[r2SCAN] TiAuAl (F-43m): average volume per atom = 19 Å^3/atom
[HSE06+D3(BJ)] tetragonal InSb (P4/nmm): average volume per atom = 26 Å^3/atom; vs experiment: InSb (F-43m): volume = 33.85 Å³/atom (diffraction)
[r2SCAN] rhombohedral ordered GeS0.5Te0.5 (R-3m): average volume per atom = 23 Å^3/atom
[SevenNet-0 (machine-learned potential)] tetragonal AuNiTi2 (P4mm): arithmetic mean of the Voigt and Reuss shear moduli = 24.43 GPa, Hill Young's modulus EH = 69.35 GPa, stiffness matrix element C11 = 146.3 GPa, stiffness matrix element C12 = 141.0 GPa, stiffness matrix element C13 = 124.3 GPa, stiffness matrix element C33 = 240.8 GPa
[r2SCAN] trigonal Bi2PbSrLi2 (P-3m1): ΔEf = -0.7 eV per atom
[LDA] hexagonal ordered ZrZnGa0.5Al0.5 (P-6m2): average DOS within approximately ±0.2 eV of the Fermi level = 0.379 states/eV per atom
[HLE16] orthorhombic MgGeO3 (Pmma): average ε∞ = 2.878, direction-averaged n(0) = 1.696; vs experiment: MgGeO3 (phase not stated): refractive index = 1.741 (at 589 nm, least principal value)
[HSE06] tetragonal ordered AlP0.25As0.5Sb0.25 (P-42m), under uniaxial strain of +1.2% in the [110] direction: calculated min. direct gap = 1.220 eV
[r2SCAN] half-Heusler CoZrSb: density ρ = 8.093 g/cm3, average nearest-neighbor distance = 2.627 angstrom, cell length a = 6.066 angstrom, average distance from Sb to its 4 nearest neighbors = 2.627 angstrom; vs experiment: a = 6.068 Å (MgAgAs type (half-Heusler))
[SevenNet-l3i5 (machine-learned potential)] rhombohedral SbGa2Al2N5 (R3m): stiffness matrix element C11 = 281.3 GPa, stiffness matrix element C12 = 150.7 GPa, stiffness matrix element C13 = 67.65 GPa, stiffness matrix element C33 = 324.3 GPa, stiffness matrix element C44 = -47.71 GPa
[r2SCAN] KBaSeCl (P4/mmm): electron band mass = 0.47 m_0
[r2SCAN] orthorhombic Al2HfSi (Cmcm): average DOS within approximately ±0.2 eV of the Fermi level = 0.252 states/eV per atom
[rSCAN] PdSnF6 (R-3): average DOS within approximately ±0.2 eV of the Fermi level = 0.902 states/eV per atom
[PBEsol] TiSi5C6 (P3m1): harmonic mean of the directional hole effective masses = 0.799 m_0
[PBEsol+SOC] tetragonal Fe2Sr2OS2H2 (I4/mmm), keeping the Sr2Fe2OS2F2 lattice: average DOS within approximately ±0.2 eV of the Fermi level = 0.466 states/eV per atom, largest local spin magnetic moment μ_spin = 3.380 μ_B, maximum absolute local orbital moment = 0.054 μ_B
[rVV10] triclinic HHgCl3 (P-1): arithmetic mean of the Voigt and Reuss shear moduli = 4.95 GPa, Hill Young's modulus EH = 13.08 GPa, ν_VRH = 0.322